Compound, Symmetry, System, Method, Remark, Volume [Å³ per atom], experimental value
ordered In₀.₅Al₀.₅P₀.₅Sb₀.₅, P-4m2, -, PET-OMAD-S (machine-learned potential), -, 26.9, -
C₄H₁₂F₄O₂S₂Sn₂, P-1, 4.5 GPa, r²SCAN+D3(BJ), -, 9.4, "C4H12F4O2S2Sn2 (P-1) at ambient pressure: volume 11.90 Å³/atom (100 K, diffraction)"
ordered In₀.₅Ga₀.₅As, P3m1, under biaxial strain of +2.4% in the (10-10) plane, GGA-PBEsol, -, 26.3, -
ZrSnS₂Se₂, P-3m1, -, r²SCAN+D3(BJ), -, 24.3, -
MnP-type palladium monogermanide, -, under biaxial strain of -1.2% in the (001) plane, r2SCAN meta-GGA, -, 16.0, unstrained PdGe (Pnma): volume 15.75 Å³/atom (diffraction)
Sn2S3Te, P3m1, -, HSE06+D3(BJ), -, 23.7, -
Y₄CuAg₂In, R-3m, -, GGA-PBEsol, -, 22.9, -
Ti₆PdSn, P-3, -, r2SCAN meta-GGA, -, 16.9, -
RuF₂Cl₂, Cmmm, -, DFT-LDA, not the ground state, 15.9, -
C₂₈H₃₀O₂S₂, P-1, -, HSE06+D3(BJ), doubtful: the cell isn't fully relaxed, 9.5, "volume 9.95 Å³/atom (293 K, diffraction)"
Ni₃C (trinickel carbide), P6₃22, under biaxial strain of +2.25% in the (10-10) plane, PET-MAD-S 1.6 (machine-learned potential), -, 9.8, -
Zr2Si5C4Ge3, R3m, at 1 GPa, r2SCAN meta-GGA, -, 15.7, -
ZrNbTa₂Ge₂, P4mm, -, r2SCAN meta-GGA, -, 17.9, -
C₈H₁₆N₂O₈S₂, P-1, 6 GPa, r²SCAN+D3(BJ), -, 7.5, "C8H16N2O8S2 (P-1) at ambient pressure: volume 9.32 Å³/atom (295 K, diffraction)"
BaLaTi₂O₆, P4/mmm, -, GGA-PBEsol, -, 12.2, -
WSe₂ (tungsten(IV) selenide), P-6m2, under biaxial strain of +3% in the (0001) plane, HSE06+D3, -, 21.9, unstrained WSe2 (P63/mmc): volume 20.26 Å³/atom (diffraction)
ordered Mg₀.₂₅Cd₀.₂₅Hg₀.₅Se, P3m1, -, PET-OMAD-S (machine-learned potential), -, 28.0, -
PdZrF₆, R-3, 1.5 GPa, r2SCAN meta-GGA, -, 14.0, -
CdS (cadmium monosulfide), P3m1, -, GGA-PBEsol, -, 24.8, CdS (F-43m): volume 24.81 Å³/atom (diffraction)
VS₃, P-1, -, r²SCAN+D3(BJ), -, 17.6, -
Li₄CuBr₅, R3m, +2% [11-20] uniaxial strain, PET-MAD-S 1.6 (machine-learned potential), -, 24.4, -
triclinic bismuth orthoniobate, -, under biaxial strain of +0.5% in the (010) plane, GGA-PBEsol, -, 13.5, unstrained BiNbO4 (P-1): volume 13.55 Å³/atom (diffraction)
ordered Cd₀.₇₅Hg₀.₂₅S₀.₂₅Se₀.₇₅, P3m1, -, r2SCAN meta-GGA, -, 28.2, -
C₁₄H₁₂Br₄, P-1, -, r²SCAN+D3(BJ), -, 12.2, "volume 12.28 Å³/atom (100 K, diffraction)"